With DFT (r2SCAN), we obtain for Ba2NbRhSe6 (space group P-3m1, no. 164) an atomic volume of 26 Å3/atom. With r2SCAN+U, we obtain for MgNi3Ge2O8 (space group R-3m) an atomic volume of 10 Å3/atom. Calculations on B3O4Cl (space group I4_1, no. 80) with DFT (PBE) yield an atomic volume of 25 Å3/atom. Calculations on TiCl3 (space group Cc, no. 9) with r2SCAN+U+rVV10 yield an atomic volume of 23 Å3/atom. Measurements on TiCl3 (R-3) find a volume of 24.04 Å³/atom (diffraction). With DFT (r2SCAN), we obtain for Ni2CoF6 (space group P4_2/mnm, no. 136) an atomic volume of 11 Å3/atom. With r2SCAN+rVV10, we obtain for CaPb4Se5 (space group I4/m, no. 87) an atomic volume of 28 Å3/atom. Calculations on LuYFe3Co (space group R-3m, no. 166) with DFT (r2SCAN) yield an atomic volume of 16 Å3/atom. Calculations on CuAlGeS4 (space group I-4) with DFT (r2SCAN) yield an atomic volume of 20 Å3/atom. Calculations on RaBaBr4 (space group P4/mmm) with r2SCAN+rVV10 yield an atomic volume of 39 Å3/atom. Calculations on CaMnF6 (space group R-3, no. 148) with r2SCAN+U yield an atomic volume of 14 Å3/atom. With DFT (PBE), we obtain for TlAlI4 (space group I-42m, no. 121) an atomic volume of 48 Å3/atom. Calculations on Ge2SbTe2 (space group R3m, no. 160) with r2SCAN+D4 yield an atomic volume of 29 Å3/atom.